Calculations on the (001) surface of FePd5Cu6 [Immm] (17.2 Å film) with WC yield a magnetic moment of 0.32 Bohr magnetons per atom.
With optB88-vdW, we obtain for Ta2W2Se5Te3 [P1] an electronic DOS in a window of about ±0.4 eV centered on the Fermi energy of 0.497 states/eV per atom.
With LDA, we obtain for HfZrAg [P4/mmm, tetragonal] (remark: doubtful: it includes the strain energy of another functional's geometry) a formation enthalpy of -0.11 eV/atom.
Calculations on BiGa2AlN4 [Ama2, orthorhombic] with HSE12 yield a computed band gap of 1.10 eV.
With r²SCAN, we obtain for H_i^{×} in ordered Mg0.5Cd0.5S0.75Se0.25 [Cmmm, orthorhombic] (32 atoms/cell) a largest atomic shift in the host crystal of 0.320 angstrom.
With r²SCAN, we obtain for v_K^{×} in KCuH2 [C2/m, monoclinic] (relative to the pure elements, supercell of 32 atoms) an energy of formation of 1.85 eV.
With r²SCAN, we obtain for Sc2Pd4ZnIn [R-3m, rhombohedral] an electronic DOS in a window of about ±0.4 eV centered on the Fermi energy of 0.508 states/eV per atom.
Calculations on SrRuAlO6 [P312, trigonal] with GGA-PBEsol yield an electronic DOS in a window of about ±0.2 eV centered on the Fermi energy of 0.430 states/eV per atom, a spin polarization around the Fermi energy of 43.70 %, a Voigt–Reuss–Hill shear modulus of 39.77 GPa, an E_Hill of 105.4 GPa, an elastic constant C11 of 205.2 GPa and an elastic constant C12 of 105.2 GPa.
With HSE06, we obtain for the (110) surface of Ti2Nb2CN3 [P4/mmm] (8.6 Å film) a work function φ of 2.99 eV.
With GGA-PBEsol, we obtain for v_P^{×} (next to 6 Pd and 3 Sc) in ScPdP [P31m, trigonal] (relative to the pure elements, supercell of 27 atoms) an energy of formation of 2.10 eV.
Calculations on Hf_Nb in Nb2Mo2C3 [C2/m, monoclinic] (1 in every 8 substituted) with r²SCAN+SOC yield an electronic DOS in a window of about ±0.4 eV centered on the Fermi energy of 0.387 states/eV per atom.
With HSEsol, we obtain for ordered In0.8Al0.2P (100) [I-4m2, tetragonal] (4.1 Å thick layer) an ionization energy of 5.89 eV.
Calculations on v_Ba^{×} (site 1 of 2) in Ba3Ti2MnO9 [P-3m1, trigonal] (relative to the pure elements, supercell of 45 atoms) with r²SCAN+rVV10 yield an energy of formation of 10.20 eV.
With r²SCAN, we obtain for O_i^{×} in TiSi2NbC4 [P3m1, trigonal] (32 atoms/cell) an electronic DOS in a window of about ±0.4 eV centered on the Fermi energy of 0.168 states/eV per atom.
Calculations on I_S in AlPSSe3 [P1, triclinic] (1 in every 8 substituted) with r²SCAN+D4 yield a computed electronic gap between occupied and empty levels of 0.635 eV.
Calculations on Mg_In (site 1 of 3) in In7Te10 [R32, rhombohedral] (1 in every 14 substituted) with HSE06 yield a computed widest band gap in the vicinity of the Fermi level of 1.666 eV and a computed electronic gap between occupied and empty levels of 0.000 eV.
Calculations on P_O (site 1 of 3) in brownmillerite Sr2In2O5 [Ima2, orthorhombic] (1 in every 20 substituted) with GGA-PBEsol yield a cell spin magnetic moment of 0.995 μ_B and a largest atomic spin magnetic moment of 0.325 μ_B.
Calculations on BaMg2Sn2 (100) [P4/nmm, tetragonal] (7.3 Å thick layer) with HSE06 (remark: doubtful: it includes the strain energy of another functional's geometry) yield a surface energy γ of 0.73 J/m².
Calculations on Pt substituting for Ni (8-fold site) in YbNi5 [P6/mmm] (1 in 30) with GGA-PBEsol yield a substitutional energy of -0.72 eV.
Calculations on In_W in delta-WC (1 in every 18 substituted) with GGA-PBEsol yield a substitutional energy of 5.81 eV.
With r²SCAN, we obtain for ordered Ga0.4Al0.6P0.2As0.8 (100) [Imm2, orthorhombic] (8.0 Å thick layer) a surface energy γ of 0.82 J/m².
Calculations on Au substituting for In in YInO3 [P63cm] (1 in 6) with r²SCAN yield a computed widest band gap in the vicinity of the Fermi level of 1.342 eV and a computed electronic gap between occupied and empty levels of 1.342 eV. In the lab, undoped YInO3 (P63cm) shows a band gap of 3.8 eV (powder, diffuse reflectance edge).
Calculations on the (100) surface of MgZrSb [P4/nmm] (10.8 Å film) with r²SCAN yield a surface energy γ of 1.20 J/m².
With MACE-MPA-0 (machine-learned potential), we obtain for K2RbAuBr2 [Imm2, orthorhombic] an atomic volume of 39.3 A^3/atom.